## In8Ru(PF6)7F6 (#2), (10-1) surface plane
r²SCAN results
surface formation energy: 0.11 J/m^2

## Zr3Te2S4 (P3m1)
HSE06+D3 results
volume: 23.6 Å³ per atom

## Sc10In3Te3 (P-62m), (11-22) surface
r2SCAN+rVV10 results
surface formation energy: 1.23 J/m^2

## CaTe (P63/mmc)
r2SCAN+rVV10 results
volume: 32.3 Å³ per atom
experiment: CaTe (Fm-3m): volume 31.93 Å³/atom (diffraction)

## Ba6Ga5N (R-3c), (10-14) surface
RPBE results
DFT-RPBE adsorption energy E_ads of N: -0.70 eV

## Ag16BiIn15Se16S16 (#5)
HSEsol results
volumetric mass density: 5.50 g/cc
E_hull (compound itself excluded from the hull): 16 meV/atom

## KAgTe (#129)
r2SCAN+rVV10 results
K0: 28 GPa

## SrBiO3 (#14)
r²SCAN results
electronic dielectric constant: 6.97
lowest optical phonon frequency ω_opt(Γ): 60 cm⁻¹
ω_max(Γ) with LO–TO splitting: 556 cm⁻¹

## Na2CuTaSe4 (#15)
r²SCAN results
calculated bandgap: 2.11 eV

## Ta5Te2 (I4/mmm), (001) surface
rev-vdW-DF2 results
E_vac − EF: 4.10 eV

## In4GeSb2Te (I-42m)
r2SCAN+rVV10 results
volumetric mass density: 5.60 g/cc
E_hull (compound itself excluded from the hull): 6 meV/atom
E_coh: 3.05 eV/atom

## ordered Ta0.75Nb0.25C (#65)
r²SCAN results
ΔEf: -0.68 eV/atom

## YNbN2 (R-3m)
r²SCAN results
ΔEf: -1.56 eV/atom

## YBi7Cd16Sb8O48 (R3)
r2SCANh results
calculated Eg^SOC: 3.14 eV
volumetric mass density: 7.77 g/cc
E_hull (compound itself excluded from the hull): 30 meV/atom

## Ho4SiTe3 (#65)
r2SCAN+rVV10 results
ΔEf: -1.46 eV/atom

## OsZn8Ge7As12P4 (#1)
HSE06 results
calculated bandgap: 0.87 eV